crystal  space group  system  lab value  functional  average volume per atom [Å³ per atom]
Sr5PbS6 (strontium lead sulfide)  P-31m, #162  -  -  PET-MAD-S 1.6 (machine-learned potential)  27.7
TlGaSSe  P3m1, #156  +0.75% uniaxial strain along [1-100]  -  PET-OMat-S+D3(BJ) (machine-learned potential)  25.5
Al4GaN4As  I-4m2, #119  -1.5% uniaxial strain along [001]  -  PET-MAD-S 1.6 (machine-learned potential)  12.4
BiInF6 (bismuth indium fluoride)  P-3, #147  -  -  r2SCAN meta-GGA  16.5
Hg3SSe2  P3m1, #156  -2% uniaxial strain along [0001]  -  DFT (PBEsol)  27.6
ordered GeSe0.25Te0.75  Pmc21, #26  +1.5% biaxial strain in the (001) plane  -  rev-vdW-DF2  27.3
ordered ZrS1.25Se0.5Te0.25  P3m1, #156  -  -  r2SCAN+D3(BJ)  24.3
Br  C2/m  at 6 GPa  Br (Cmce) at ambient pressure: volume = 33.99 Å³/atom (250 K, diffraction)  vdW-DF3-opt1  24.7
ordered Ba0.5Sr0.5Ca2PSb  I4mm, #107  -  -  DFT (PBEsol)  35.3
Fe-Co-Pd-Ni compound Fe3CoPdNi  P4mm, #99  -  -  PET-OMat-S (machine-learned potential)  12.3
Sr3Ta2TiO9 (strontium tantalum titanium oxide)  P-3m1, #164  -0.8% uniaxial strain along [11-20]  -  DFT-LDA  12.2
KHBr2  I4/mcm  -  -  MACE-MPA-0 (machine-learned potential)  29.0
Hg2MgTe3 (mercury magnesium telluride)  I4/mmm, #139  -  -  r2SCAN+D3(BJ)  27.3
In5AlSb6  Pm  -  -  r2SCAN meta-GGA  34.2
Mo-Cd compound MoCd6  Fm-3m, #225  -  -  PET-OMat-S (machine-learned potential)  22.1
MnMo7  P4/mmm  -  -  DFT (PBEsol)  14.8
Ag-Cu-In compound AgCuIn4  C2/m, #12  -  -  PET-OMat-S (machine-learned potential)  22.2
Ag-Zn-Al compound Ag2Zn5Al  I4/mmm, #139  started as I4mm  -  DFT (PBEsol)  14.9
PtS  P42/mmc  -  volume = 18.36 Å³/atom (diffraction)  DFT-LDA  18.0
Ge4SiC3  R3m, #160  -  -  r2SCAN meta-GGA  15.1
CdRhF6 (cadmium rhodium fluoride)  P-31c, #163  -  -  DFT (PBEsol)  13.6
Eu-Ni compound EuNi  Cmcm, #63  -  -  DFT (PBEsol)  20.9
Cr4AgZnS8 (chromium silver zinc sulfide)  F-43m, #216  -  -  HSE06 hybrid DFT  18.4
Mn-Ni compound Mn5Ni  Amm2, #38  -  -  MEAM (force field)  12.2
CuZrP2 (copper zirconium phosphide)  P4/nmm, #129  at 3 GPa  -  r2SCAN meta-GGA  14.8
SrMgZrVO6  F-43m, #216  -  -  PET-OMat-S (machine-learned potential)  12.8
Mg3V2Se8 (magnesium vanadium selenide)  R-3m, #166  -  -  DFT (PBEsol)  24.8
ordered SnS0.75Se0.25  Amm2, #38  -  -  rev-vdW-DF2  24.8
LaFCl2  R3m, #160  +1.5% uniaxial strain along [1-100]  -  rev-vdW-DF2  24.0
SnSi7  R-3m  -  -  WC  21.7
silver aluminum sulfide  Ama2, #40  -  AgAlS2 (P3m1): volume = 18.14 Å³/atom (diffraction)  MS-PBEl  21.7
MgGa2GeO6  R-3, #148  -  -  r2SCAN meta-GGA  10.4